First-principles data

r²SCAN+rVV10 gives the silver gold oxide Ag3AuO2 (C2/m) a calculated density of 8.92 g/cm³, an energy relative to competing phases of 53 meV/atom and a cohesive energy of 3.30 eV/atom.
r2SCAN predicts that B20 chromium monogermanide (P213) (ISPIN = 1) has an incompressibility of 188 GPa.
r²SCAN+D4 gives Mo2TeBr5 (C2/m) (ISPIN = 1) a formation energy of -0.50 eV/atom.
r²SCAN+D3 predicts that nitrogen pentachloride (R3m) has a calculated density of 2.07 g/cm³.
r2SCAN gives U6Se5S7 (Amm2) a cell volume per atom of 21.9 A^3/atom.
r2SCAN gives LaCu2Ag3 intermetallic (P6/mmm) a cell volume per atom of 19.0 A^3/atom.
r2SCAN gives La2CoCrO6 (R-3) a calculated density of 7.07 g/cm³, an energy relative to competing phases of 0 meV/atom and a cohesive energy of 6.18 eV/atom.
r2SCAN gives Ti2Ni2Sn intermetallic (P4/mbm) a magnetic moment of 0.00 μ_B/atom.
PBE predicts that Be2PO2F5 (P1) has a calculated density of 1.26 g/cm³, an energy relative to competing phases of 39 meV/atom and a cohesive energy of 5.13 eV/atom.
r2SCAN predicts that chromium orthovanadate-III has a cell volume per atom of 11.4 A^3/atom. When it is measured, the volume is 11.38 Å³/atom (diffraction).
r²SCAN+rVV10 gives LaCrTeO6 (P-31c) a calculated density of 5.76 g/cm³, an energy relative to competing phases of -24 meV/atom and a cohesive energy of 5.46 eV/atom.
r²SCAN+U predicts that the magnesium cobalt oxide Mg3CoO4 (Pm-3m) has a largest atomic magnetic moment of 2.56 Bohr magnetons, a saturation magnetisation μ_0M_s of 0.00 T and an energy of the lowest non-ferromagnetic order relative to the ferromagnetic state of -91 meV per magnetic atom.
r2SCAN predicts that the lithium silver selenide LiAgSe (P-43m) has a calculated density of 5.43 g/cm³ and a cohesive energy of 3.09 eV/atom.
r2SCAN gives KCd4Tl (Cmmm) a magnetic moment of 0.00 μ_B/atom.
HSE06 predicts that tungstic oxide (P6mm) has a calculated direct band gap of 3.74 eV and a calculated density of 6.77 g/cm³. Experimentally, WO3 (P21/c) has a smallest direct gap of 3.5 eV (direct optical gap, photoelectrochemical) and a density of 7.16 g/cm³ (specific gravity).
r2SCAN gives Cu2AlBSe4 (Pc) a formation energy of -0.46 eV/atom.
r2SCAN predicts that Zr4CoSi (I422) has a calculated density of 6.57 g/cm³, an energy relative to competing phases of 60 meV/atom, a cohesive energy of 5.82 eV/atom and an electronic density of states at the Fermi level N(EF) of 0.73 per eV per atom.
PBE predicts that the barium palladium oxide Ba2PdO3 (Immm) has a magnetic moment of 0.00 μ_B/atom.
r2SCAN gives the lead actinium nickel oxide PbAcNi2O6 (Fm-3m) a largest atomic magnetic moment of 0.94 Bohr magnetons, a saturation magnetisation μ_0M_s of 0.20 T, an unsigned degree of spin polarisation at EF of 36 % and an energy of the lowest non-ferromagnetic order relative to the ferromagnetic state of 42 meV per magnetic atom.
r2SCAN gives Hf2TiCo3As3 (P3m1) a magnetic moment of 0.00 μ_B/atom.
r²SCAN+rVV10 gives potassium tetrabromopalladate (P4/mmm) a cell volume per atom of 32.5 A^3/atom. Experiment gives it a volume of 33.79 Å³/atom (diffraction).
r2SCAN predicts that EuMg2Al2N4 (Cm) has a cell volume per atom of 12.2 A^3/atom.
r2SCAN gives Gd2Ir5Be2Sn intermetallic (P4/mbm) a magnetic moment of 1.41 μ_B/atom.
PBE0 gives KSc(SO4)2 (R3) a calculated band-gap energy of 7.48 eV.